Simulation summary

When tetragonal BiOBr is calculated with r2SCAN+D3(BJ), the mean atomic volume is 20.9 Å³/atom. In the lab, it shows a volume of 20.64 Å³/atom (diffraction).
When GaP [P42/mnm, No. 136] is calculated with PBEsol, the mean atomic volume is 21.2 Å³/atom. In the lab, GaP (F-43m) shows a volume of 20.24 Å³/atom (diffraction).
When ScYAs [P4/nmm, No. 129] is calculated with PET-MAD-S 1.6 (machine-learned potential), the mean atomic volume is 22.4 Å³/atom.
When NbHf4C2N3 [Cm, No. 8] is calculated with r2SCAN, the mean atomic volume is 11.8 Å³/atom.
We ran PBEsol on BiCuO2 [C2/m, No. 12] and found that its mean atomic volume is 16.8 Å³/atom.
We ran PET-MAD-S 1.6 (machine-learned potential) on Sn4ZnAlIn4Mg2 [I222, No. 23] and found that its mean atomic volume is 24.6 Å³/atom.
We ran PBEsol on AgClBr2 [C2/m] and found that its mean atomic volume is 26.7 Å³/atom.
We ran SevenNet-l3i5 (machine-learned potential) on HfTi2VO8 [Immm] and found that its mean atomic volume is 11.1 Å³/atom.